DFT results

Within GGA-PBEsol, orthorhombic MgCa2S3 (space group Immm, orthorhombic) is found to have an atomic volume of 20.7 Å³/atom. WRh3 (space group P63/mmc) was studied in HSE, where its atomic volume equals 13.8 Å³/atom. Measurements on it find a volume of 14.00 Å³/atom (diffraction). monoclinic ordered BeZnTe0.5Se1.5 (space group Pm, monoclinic) was studied in GGA-PBEsol, where its atomic volume equals 20.8 Å³/atom. wurtzite MgSe (space group P63mc) was studied in PBEsol+D4, where its atomic volume equals 25.7 Å³/atom.